revPBE gives rhombohedral ordered Mg0.5Zn0.5S0.5Se0.5 (R3m) a volume of 19.1 Å³/atom. rev-vdW-DF2 gives Ga2AsBr (P-6m2) a volume of 31.4 Å³/atom. PBE+U predicts that hexagonal Gd2Rh9B6 (P6/mmm) has a volume of 13.8 Å³/atom. SevenNet-0 (machine-learned potential) predicts that rhombohedral MgBi2TiO6 (R-3) has a volume of 12.8 Å³/atom. SevenNet-0 (machine-learned potential) gives HoBi (Fm-3m) a volume of 31.5 Å³/atom. In experiments on it, the volume is 30.20 Å³/atom (diffraction). rev-vdW-DF2 gives cubic tetrabromogermane (GeBr4) (P-43m) a volume of 35.6 Å³/atom. When GeBr4 (P21/c) is measured, the volume is 34.68 Å³/atom (93 K, diffraction). PBE predicts that orthorhombic ordered AgNaCl1.5Br0.5 (Pmm2) has a volume of 23.5 Å³/atom. SevenNet-l3i5 (machine-learned potential) gives tetragonal Pb3Hf2TiO9 (P4/mmm) a volume of 13.8 Å³/atom. MACE-MPA-0 (machine-learned potential) predicts that orthorhombic CuSn4 (Ccce) (under biaxial strain of -3% in the (010) plane) has a volume of 24.0 Å³/atom. r2SCAN gives ε-Cu3Sn (Pmmn) (+3.6% biaxial strain in the (001) plane) a volume of 14.4 Å³/atom. Experimentally, unstrained Cu3Sn (Pmmn) has a volume of 14.05 Å³/atom (diffraction). PBE predicts that NiAs-type titanium monoantimonide (P6_3/mmc) has a volume of 22.2 Å³/atom. In the lab, TiSb (P63/mmc) shows a volume of 22.91 Å³/atom (diffraction). PBEsol predicts that CO2 (P3121) has a volume of 7.1 Å³/atom. Experimentally, CO2 (Pa-3) has a volume of 14.82 Å³/atom (150 K, diffraction). LDA gives rhombohedral VCr3Si4 (R3) (under biaxial strain of +0.8% in the (0001) plane) a volume of 11.9 Å³/atom. MACE-MPA-0 (machine-learned potential) gives CdFeTe2 (P-4m2) (+3% biaxial strain in the (001) plane) a volume of 33.0 Å³/atom. SCAN gives cubic indium(II) sulfide (InS) (Fm-3m) a volume of 22.2 Å³/atom. Experimentally, InS (Pnnm) has a volume of 23.29 Å³/atom (diffraction). PBE+D3(BJ) predicts that MoVS4 (P-6m2) (+1% uniaxial strain along [1-100]) has a volume of 17.0 Å³/atom. PET-OMat-S (machine-learned potential) gives orthorhombic RuCoB (Fmmm) a volume of 10.1 Å³/atom. PET-MAD-S 1.6 (machine-learned potential) predicts that PtSb (P63/mmc) (started as wurtzite) has a volume of 24.6 Å³/atom. SevenNet-0+D3(BJ) (machine-learned potential) gives scheelite-type HfSiO4 (I41/a) a volume of 9.7 Å³/atom. Experimentally, HfSiO4 (I41/amd) has a volume of 10.73 Å³/atom (diffraction). PBE gives monoclinic Ge2BiSbTe5 (Cm) (under biaxial strain of +1% in the (010) plane) a volume of 33.7 Å³/atom. PBE gives hexagonal Tb6Y4CoAl3 (P6_3/mmc) a volume of 27.0 Å³/atom. GFN1-xTB (tight binding) gives rhombohedral GaIn6P7 (R3m) (under biaxial strain of -1.6% in the (0001) plane) a volume of 25.4 Å³/atom. PBEsol predicts that rhombohedral ordered In0.5Ga0.5As0.5Sb0.5 (R3m) has a volume of 28.6 Å³/atom. rev-vdW-DF2 gives orthorhombic germanium(II) telluride a volume of 27.1 Å³/atom. Experimentally, GeTe (Fm-3m) has a volume of 27.16 Å³/atom (diffraction). PBE gives tetragonal ordered Hf0.5Zr0.5O2 (P-42_1m) a volume of 12.8 Å³/atom. r2SCAN+D3(BJ) gives Re4S3Se4Te (Cm) a volume of 19.9 Å³/atom. revTPSS predicts that cubic platinum monogermanide (PtGe) (F-43m) has a volume of 21.5 Å³/atom. When PtGe (Pnma) is measured, the volume is 16.14 Å³/atom (diffraction). PBEsol gives Ga2AlPAs2 (Pm) a volume of 21.9 Å³/atom. PBEsol gives tetragonal SrCo2ZrO6 (P4/mmm) (external pressure of 12 GPa) a volume of 9.5 Å³/atom. PET-OMAD-S+D3(BJ) (machine-learned potential) predicts that HfSn3O8 (Pmmm) (at 4.5 GPa) has a volume of 10.5 Å³/atom. r2SCAN gives trigonal TiMo4Cr3N8 (P3m1) (external pressure of 6 GPa) a volume of 9.1 Å³/atom. PBEsol predicts that LuFe6Ge3Si3 (P-6m2) (+1.6% uniaxial strain along [0001]) has a volume of 12.8 Å³/atom.